crystal  space group  system  measured  theory  average volume per atom [Å³/atom]
monoclinic Ba2Sr2CaO5  Cm  -  -  vdW-DF3-opt2  18.1
tetragonal ZnIn2Se4  P-42m  (001) biaxial strain, ε = +1%  unstrained ZnIn2Se4 (I-4): volume = 26.60 Å³/atom (diffraction)  PET-OMat-S (machine-learned potential)  28.6
La3BiSe3  C2/m  -  -  GGA-PBEsol  35.4
orthorhombic CoNiVSi3  I212121  -  -  GGA-PBEsol  12.9
orthorhombic PbSe2  Pnnm  -  -  r2SCAN meta-GGA  32.0
orthorhombic Sc3AlN4  Cmmm  (001) biaxial strain, ε = -1.5%  -  GGA-PBEsol  10.2
tetragonal BaAl2Se4  I422  -  -  r2SCAN meta-GGA  29.1
rhombohedral InAl3P2Sb2  R3m  (0001) biaxial strain, ε = +1%  -  PBEsol+D3(BJ)+SOC  25.4
hexagonal V2Ru3Ir3  P-6m2  -  -  r2SCAN meta-GGA  13.6
PbSbO2F  P21/m  -  -  DFT-LDA  16.3
rhombohedral SiGe7  R3  -  -  GGA-PBEsol  20.4
cubic Ru4AlSn3  Im-3m  -  -  GGA-PBEsol  15.5
Rb2NaGaI4  P2/m  at 4 GPa  -  PET-MAD-S 1.6 (machine-learned potential)  34.6
tetragonal K2CaCdBi2  P-4m2  -  -  r2SCAN meta-GGA  36.5
cubic KPN2  Fd-3m  -  -  GGA-PBEsol  12.9
Sc6Ni2PdZn3  Cmmm  -  -  GGA-PBEsol  17.0
cuprite (Cu2O)  -  -  volume = 12.97 Å³/atom (diffraction)  PBEsol+U  12.4
tetragonal VGeO4  I-4  -3% [001] uniaxial strain  -  GGA-PBEsol  18.2
monoclinic ZrTiSnS6  Cm  -  -  r2SCAN+D3(BJ)  21.9
orthorhombic BaGa  Imma  -  -  DFT-LDA  28.5
CaAgI2Br  C2  -  -  r2SCAN+D3(BJ)  33.1
monoclinic Sc4Ga3Si5  Cm  -  -  r2SCAN+D3(BJ)  16.9
Mg2SnPb3As4  Pm  -  -  GGA-PBEsol  25.3
tetragonal TiRuNi2  P4/mmm  -  -  DFT-LDA  11.8
Zr3MoCN3  Amm2  -  -  r2SCAN+SOC  11.8
hexagonal Pd2Cu3In  P-62m  -  -  AM05  14.1
SrTiN2  R-3m  -  -  PET-OMAD-S (machine-learned potential)  12.5
monoclinic B2Al2PAs3  Cm  -  -  GGA-PBEsol  17.5
monoclinic BaAg2SiSe3S  Cm  -  -  HSE06 hybrid DFT  25.7
ScAl4P5  I-4  -  -  GGA-PBEsol  21.4
monoclinic Ba4SrAu2S7O  Cm  (100) biaxial strain, ε = +1.5%  -  PET-MAD-S 1.6 (machine-learned potential)  26.8
tetragonal LaSc2In3  P4/mmm  -  -  PET-OMat-S (machine-learned potential)  25.2